First-principles data

RbCuTeBr6 (C2) was studied in r2SCAN+rVV10, where its VB1–VB2 splitting equals 0.01 eV.

Within r2SCAN, Sr2Pt4InSb3 (P-4m2) is found to have a bare conduction-electron plasma energy Ep of 4.58 eV, a smallest principal value of unscreened ħω_p of 3.75 eV, a position of the lowest plasmon resonance of 13.16 eV, a −ε1/ε2 at 633 nm of 0.20, an absorptance averaged over the solar spectrum in the opaque limit of 42 % and a VLT (10 nm film) of 35 %.

Sc3Mg6Ag (P21/m) was studied in r2SCAN, where its mean atomic volume equals 22.1 Å³/atom.

FeBO3 (P21/c) was studied in r2SCAN+U shifted to the HSE06 gap, where its principal index of refraction at λ = 589 nm with vibration direction 4° from c equals 1.84, its refractive index at 589 nm nearly normal to the bc plane equals 1.99 and its refractive index for 589 nm light polarised parallel to the b-axis equals 2.03. Experiment gives FeBO3 (R-3c) a refractive index of 2.101 (single crystal, at 1150 nm, in the basal plane, spectroscopic ellipsometry).